1. hcp Ag (P63/mmc), +1.5% biaxial strain in the (0001) plane: r²SCAN density of electronic states g(E) within roughly 0.2 eV on either side of the Fermi level 0.277 states/eV per atom, average Fermi velocity 13.87 10⁵ m/s, E(ε) − E(0) 4.081 meV/atom, average in-plane stress (tensile positive) 2.477 GPa
2. CsCl-type ScAg: PBEsol density of electronic states g(E) within roughly 0.2 eV on either side of the Fermi level 0.841 states/eV per atom, average Fermi velocity 4.430 10⁵ m/s, melting point 1548 K; vs lab value: melting point = 1523 K (polycrystal, DTA on heating)
3. MgAg2In (Fm-3m), -4.5% uniaxial strain along [111]: r²SCAN (remark: doubtful: the k-mesh, or the interpolation on it, may be too coarse) density of electronic states g(E) within roughly 0.2 eV on either side of the Fermi level 0.203 states/eV per atom, average Fermi velocity 14.13 10⁵ m/s
4. RuRhAl2 (Fm-3m): PBE density of electronic states g(E) within roughly 0.2 eV on either side of the Fermi level 0.289 states/eV per atom, average Fermi velocity 7.957 10⁵ m/s
5. MoCr2 (Fd-3m): PBE density of electronic states g(E) within roughly 0.2 eV on either side of the Fermi level 1.596 states/eV per atom
6. WHfS3Te (P3m1), at 1 GPa: r2SCAN+rVV10 density of electronic states g(E) within roughly 0.2 eV on either side of the Fermi level 0.390 states/eV per atom
7. TaMnB2 (Amm2): vdW-DF-C09 density of electronic states g(E) within roughly 0.2 eV on either side of the Fermi level 0.554 states/eV per atom, average Fermi velocity 3.076 10⁵ m/s, spin polarization P close to the Fermi level 34.91 %, highest spin magnetic moment among all atomic sites 1.591 μ_B
8. AgZn (Pm-3m), on the lattice of HfZn: LDA density of electronic states g(E) within roughly 0.2 eV on either side of the Fermi level 0.261 states/eV per atom, average Fermi velocity 14.32 10⁵ m/s
9. BAlAs2 (P-3m1): LDA+SOC density of electronic states g(E) within roughly 0.2 eV on either side of the Fermi level 0.366 states/eV per atom, average Fermi velocity 8.797 10⁵ m/s
10. MgLu (Pm-3m), on the lattice of MgLa: PBEsol density of electronic states g(E) within roughly 0.2 eV on either side of the Fermi level 1.133 states/eV per atom, average Fermi velocity 4.081 10⁵ m/s, direction-averaged ωp 4.587 eV, mean ρ0 × λ over crystal directions 12.49 10⁻¹⁶ Ω m²
11. Ag2Cu3InSn2 (Pm), at 3 GPa: PBE density of electronic states g(E) within roughly 0.2 eV on either side of the Fermi level 0.351 states/eV per atom
12. SrGa2H2 (P-3m1), on the lattice of BaGa2H2: PW91 density of electronic states g(E) within roughly 0.2 eV on either side of the Fermi level 0.044 states/eV per atom
13. LaAgO3 (Pm-3m): WC density of electronic states g(E) within roughly 0.2 eV on either side of the Fermi level 0.177 states/eV per atom
14. MnFePtCo (P4mm), -1.5% uniaxial strain along [001]: PBEsol density of electronic states g(E) within roughly 0.2 eV on either side of the Fermi level 0.759 states/eV per atom, highest spin magnetic moment among all atomic sites 3.408 μ_B
15. Zr4Al2CN (P-3m1), -1.5% uniaxial strain along [11-20]: PBEsol density of electronic states g(E) within roughly 0.2 eV on either side of the Fermi level 0.368 states/eV per atom, E(ε) − E(0) 2.936 meV/atom, uniaxial tensile stress (negative in compression) -3.636 GPa
16. HfMoS4, two-dimensional structure, +1.5% biaxial strain in its plane: LDA (VWN) density of electronic states g(E) within roughly 0.2 eV on either side of the Fermi level 0.540 states/eV per atom
17. TiVC2 (P4/mmm): LDA density of electronic states g(E) within roughly 0.2 eV on either side of the Fermi level 0.415 states/eV per atom, average Fermi velocity 4.319 10⁵ m/s
18. NbWO5 (I4mm), at 6 GPa: PBE density of electronic states g(E) within roughly 0.2 eV on either side of the Fermi level 0.263 states/eV per atom
19. SnSi3CGe3 (Pm): PBEsol density of electronic states g(E) within roughly 0.2 eV on either side of the Fermi level 0.171 states/eV per atom
20. Sr2NbTiO6 (P4/mmm): PBEsol density of electronic states g(E) within roughly 0.2 eV on either side of the Fermi level 0.208 states/eV per atom
21. LuNi4Sn (F-43m), +0.5% biaxial strain in the (001) plane: PBE density of electronic states g(E) within roughly 0.2 eV on either side of the Fermi level 0.858 states/eV per atom
22. Si4GeC3 (P-43m), +1% uniaxial strain along [111], other dimensions held: PBE (remark: doubtful) density of electronic states g(E) within roughly 0.2 eV on either side of the Fermi level 0.111 states/eV per atom
23. Mn2NiZn (P4/mmm), +2% uniaxial strain along [100], other dimensions held: PBEsol density of electronic states g(E) within roughly 0.2 eV on either side of the Fermi level 0.737 states/eV per atom, average Fermi velocity 3.373 10⁵ m/s, spin polarization P close to the Fermi level -43.68 %, highest spin magnetic moment among all atomic sites 3.382 μ_B, E(ε) − E(0) 2.525 meV/atom, uniaxial tensile stress (negative in compression) 3.097 GPa
24. BaTi3O6 (P4/mmm): PBEsol density of electronic states g(E) within roughly 0.2 eV on either side of the Fermi level 0.435 states/eV per atom, spin polarization P close to the Fermi level 62.64 %